- PdTiMoS6 (Cm), As substituting for S (site 4 of 6), 1 in 18: r²SCAN+D3(BJ)+SOC DOS within ~0.4 eV of E$_{F}$ 0.242 states/eV per atom
- (100)-oriented tetragonal lanthanum oxychloride surface (P4/nmm, #129), 8.3 Å thick: GGA-PBE IP 5.9 eV
- (010)-oriented In$_{3}$PAsSb surface (Imm2, #44), 6.5 Å thick: GGA-PBEsol IP 4.7 eV
- ordered Mg$_{0.5}$Zn$_{0.5}$F$_{2}$ (Cmmm, #65), neutral missing Mg atom (V$_\text{Mg}$), -2% biaxial strain in the (001) plane ({001} in the parent tetragonal cell), 24-atom supercell: GGA-PBE average outward displacement of the defect's nearest neighbors 0.133 Å, greatest distance moved by any host atom 0.163 Å
- Cd$_{2}$Al$_{4}$Se$_{7}$S (R3m, #160): HSE06@PBE theoretical bandgap 2.5 eV
- 6H-zinc sulfide (P6$_{3}$mc, #186): MACE-MPA-0 (machine-learned potential) mean atomic volume 20 Å³/atom; vs measured: ZnS (16-layer polytype, P63mc): volume 19.78 Å³/atom (diffraction)
- HfTiNb2O8 (Cm): GGA-PBE E$_{f}$ -2.9 eV/atom
- MgGeAsP (I2$_{1}$2$_{1}$2$_{1}$, #24): PBE+D3(BJ) directionally averaged hole effective mass (harmonic mean) 0.199 mₑ
- CdHgS2 (Cm), Mn substituting for Cd, under +0.8% of biaxial strain in the (10-10) plane, 25% Mn: HSEsol net spin magnetic moment per cell 5 Bohr magnetons, max. atomic spin moment m$_{s}$ 4.434 Bohr magnetons
- KAgSiO$_{3}$ (C2/c, #15): SevenNet-l3i5 (machine-learned potential) (remark: doubtful: it relaxed to a cell whose proportions differ from the given one's by over 8%) mean atomic volume 16 Å³/atom
- (110)-oriented LiMg$_{2}$Pt surface (Fm$\bar{3}$m, #225), 11.3 Å thick: r2SCAN meta-GGA DOS within ~0.2 eV of E$_{F}$ 0.376 states/eV per atom
- AlBAs$_{2}$ (I2$_{1}$2$_{1}$2$_{1}$, #24), Se at the As position (Se$_\text{As}$) (site 1 of 3), 1 out of 16: GGA-PBEsol lattice constant a 5.282 Å, lattice constant b 5.401 Å, lattice parameter c 20.00 Å, average bond length at the dopant site (2 nearest neighbors) 2.244 Å, relative change in mean atomic volume -0.111 %
- ordered Ge$_{0.7}$Si$_{0.3}$ (R3m, #160), Al at the Si position (Al$_\text{Si}$) (site 2 of 3), 1 out of 12: GGA-PBE lattice constant a 4.015 Å, lattice parameter c 49.30 Å, average bond length at the dopant site (4 nearest neighbors) 2.477 Å, relative change in mean atomic volume 0.566 %
- 6H-silicon carbide (P6$_{3}$mc, #186), P at the Si position (P$_\text{Si}$) (site 1 of 3), 1 out of 24: PET-OMat-S (machine-learned potential) ΔE$_{sub}$ 0.8 eV
- TaWS$_{2}$Se$_{2}$ (P$\bar{6}$m2, #187), P at the Se position (P$_\text{Se}$), 1 out of 8: r²SCAN+rVV10 (remark: doubtful: the cells may differ in a second way, such as a distortion that only some of them made, so their differences needn't come from the stated change) DOS within ~0.4 eV of E$_{F}$ 0.421 states/eV per atom
- TiPI (P3m1): r2SCAN meta-GGA theoretical largest E$_{g}$ near the Fermi energy 0.899 eV, theoretical E$_{LUMO}$ − E$_{HOMO}$ 0.899 eV
- ZnHgSeTe (R3m, #160): Stillinger-Weber (force field) mean atomic volume 28 Å³/atom
- Ga$_{2}$AlPAs$_{2}$ (I$\bar{4}$m2, #119), neutral missing Al atom (V$_\text{Al}$), +2% biaxial strain in the (001) plane of the ordered structure, 30-atom supercell: GGA-PBE average outward displacement of the defect's nearest neighbors -0.205 Å, greatest distance moved by any host atom 0.205 Å
- Mo$_{3}$TaS$_{6}$Se$_{2}$ (P3m1, #156), neutral missing Mo atom (V$_\text{Mo}$) (site 3 of 3), 36-atom supercell, referenced to the pure elements: vdW-DF (remark: doubtful: it includes the strain energy of another functional's geometry) defect formation energy 6.1 eV
- yttrium oxide (Y$_{2}$O$_{3}$) (R$\bar{3}$c, #167), (0001) face, 15.2 Å thick: HSE06@PBE IP 4.7 eV
- Pb$_{3}$Sn$_{2}$SeTe$_{4}$ (I4mm, #107): PET-OMAD-S (machine-learned potential) mean atomic volume 32 Å³/atom
- MnCoNi2 (Pmmm), (110) surface, 4.1 Å film: PET-OMat-S (machine-learned potential) specific surface energy 1.9 J/m^2
- 6R-lead iodide, two-dimensional structure, 1L: DFT-LDA cleaving energy 0.1 J/m^2
- Co$_{3}$NiSi$_{8}$ (Cmmm, #65): DFT-LDA DOS within ~0.4 eV of E$_{F}$ 0.261 states/eV per atom